formula & functional & formation energy per atom [eV/atom] & expt. \\
\hline
pyrochlore-type lanthanum zirconate & HSEsol & -3.73 & formation enthalpy = -4102 kJ/mol (powder, 298 K, high-temperature oxide melt drop solution calorimetry) \\